First-principles data

PBEsol+DMFT predicts that LaNiRhSn2 [P4/nmm] has a calculated band gap of 0.00 eV. HSE06 hybrid DFT predicts that monoclinic Cs2NiTe2 [C2/m, no. 12] has a calculated band gap of 1.49 eV. HSE06 hybrid DFT predicts that orthorhombic molybdenum trioxide (MoO3) [Cmcm, no. 63] (+0.8% biaxial strain in the (100) plane) has a calculated band gap of 1.09 eV. Measurements on unstrained MoO3 (orthorhombic alpha-MoO3, Pnma) find a band gap of 3.2 eV. HSE06 hybrid DFT predicts that rhombohedral Zn5S2Se2Te [R3m, no. 160] has a calculated band gap of 0.00 eV. HSE06 hybrid DFT gives trigonal InSiO3 [P-31m, no. 162] (-1% uniaxial strain along [1-100]) a calculated band gap of 3.36 eV. DFT (PBEsol) gives RbSc5Te8 [C2/m] (-2% uniaxial strain along [100]) (remark: doubtful: the gap is so narrow that the bands may be crossed or inverted) a calculated band gap of 0.05 eV. HSE06 hybrid DFT predicts that trigonal Sc3NiZn2 [P-3m1, no. 164] (at 12 GPa) has a calculated band gap of 0.00 eV. HSE06 hybrid DFT predicts that W2AlC [P63/mmc] (+2.25% shear strain between [11-20] and [0001]) has a calculated band gap of 0.00 eV. HSE06 hybrid DFT predicts that monoclinic Ba2GeSe4 [P2_1/m, no. 11] has a calculated band gap of 2.48 eV. DFT (PBEsol) predicts that tetragonal Pd2AgSn [P4/mmm, no. 123] has a calculated band gap of 0.00 eV. optB88-vdW gives orthorhombic LaInHgS3 [Cmcm, no. 63] (+1% uniaxial strain along [100]) a calculated band gap of 0.87 eV. r2SCAN meta-GGA predicts that triclinic C3H7SbO2 [P-1, no. 2] has a calculated band gap of 3.86 eV. r2SCAN+rVV10 predicts that rhombohedral NaBiAg2Cl6 [R3, no. 146] (at 6 GPa) has a calculated band gap of 3.22 eV. HSE06@PBE predicts that a two-dimensional structure of MoSSe has a calculated band gap of 2.03 eV. r2SCAN+D3(BJ) predicts that triclinic C5H6N2O5 [P-1, no. 2] (+2.4% biaxial strain in the (001) plane) has a calculated band gap of 2.82 eV. HSE06 hybrid DFT predicts that rhombohedral B2Al5P7 [R3m, no. 160] (at 6 GPa) has a calculated band gap of 1.62 eV.